Cs2Na2OIBr (I4mm) by GW (G₀W₀@PBEsol) -> calculated direct gap Eg,dir 2.917 eV
ordered In0.4Ga0.4Al0.2As (R3m, #160), on the lattice of In2Ga2AlP5 by HSE06 -> calculated direct gap Eg,dir 1.296 eV
CdScAsSe (R3m, #160), on the lattice of CdYAsSe by HSE06 -> calculated direct gap Eg,dir 2.483 eV
Ga2AlN3 (I-4m2, #119) by PBEsol -> calculated direct gap Eg,dir 2.388 eV; vs experimental value: Ga2AlN3 (alloy, P63mc): band gap = 4.09 eV (film, photoluminescence peak)
CaSc2TiO6 (R-3, #148), on the lattice of CaSc2HfO6 by DSH -> calculated direct gap Eg,dir 6.853 eV
CaMg2Se3 (P-3m1, #164), on the lattice of CaMg2S3 by WC -> calculated direct gap Eg,dir 2.874 eV
zinc-blende GaAs (F-43m), +2.25% shear strain between [110] and [001] by HSE06 -> calculated direct gap Eg,dir 1.291 eV, ΔE vs. the undeformed cell 2.206 meV per atom, shear component of the stress tensor 1.369 GPa; vs experimental value: unstrained GaAs (zincblende, F-43m): band gap = 1.42 eV (300 K, spectroscopic ellipsometry)
3R-MoS2 (R3m), -1.5% uniaxial strain along [11-20] by HSE06+D3(BJ) -> calculated direct gap Eg,dir 2.276 eV